Computed values

1. MgCd2ZnSe4 [Imm2]: PET-OMat-S (machine-learned potential) G_VRH 18.01 GPa, E_VRH 47.83 GPa, highest zone-center phonon frequency of the computed cell 281.4 cm⁻¹, energy difference ΔE with respect to the Amm2 ordered configuration 5.357 meV per atom, Voigt-Reuss-Hill Poisson ratio ν_VRH 0.328, vL (polycrystal) 3.846 km s⁻¹
2. PbSi7C4Ge4 [P3m1]: SevenNet-l3i5 (machine-learned potential) G_VRH 23.42 GPa, E_VRH 63.90 GPa, c11 106.3 GPa, c12 49.97 GPa, c13 69.74 GPa, c33 129.0 GPa
3. CsCl-type RuAl: SevenNet-0 (machine-learned potential) G_VRH 57.55 GPa, E_VRH 155.8 GPa, c11 241.2 GPa, c12 144.9 GPa, c44 64.84 GPa, Voigt-Reuss-Hill Poisson ratio ν_VRH 0.353; vs observed: shear modulus 106 GPa (polycrystal, experimental column of Table 8), Young's modulus 267 GPa, Poisson's ratio 0.28 (polycrystal, experimental column of Table 8)
4. LaFeGe [P-62m]: SevenNet-0 (machine-learned potential) G_VRH 15.65 GPa, E_VRH 42.96 GPa, c11 57.91 GPa, c12 44.78 GPa, c13 56.72 GPa, c33 119.8 GPa
5. cubic SrSnO3 [Pm-3m]: PET-OMAD-S (machine-learned potential) G_VRH 91.73 GPa, E_VRH 229.3 GPa, c11 302.2 GPa, c12 78.01 GPa, c44 80.21 GPa, Voigt-Reuss-Hill Poisson ratio ν_VRH 0.250
6. Mg2ZrSiO6 [R3]: MACE-MPA-0 (machine-learned potential) G_VRH 86.73 GPa, E_VRH 215.9 GPa, c11 318.1 GPa, c12 128.6 GPa, c13 58.12 GPa, c33 201.0 GPa
7. ScYN2 [P4/mmm]: SevenNet-l3i5 (machine-learned potential) G_VRH 116.6 GPa, E_VRH 286.4 GPa, c11 331.8 GPa, c12 90.12 GPa, c13 101.3 GPa, c33 331.6 GPa
8. AgGaTe2 [I-42d]: PET-MAD-S 1.6 (machine-learned potential) G_VRH 16.73 GPa, E_VRH 44.69 GPa, c11 61.07 GPa, c12 40.60 GPa, c13 37.83 GPa, c33 54.71 GPa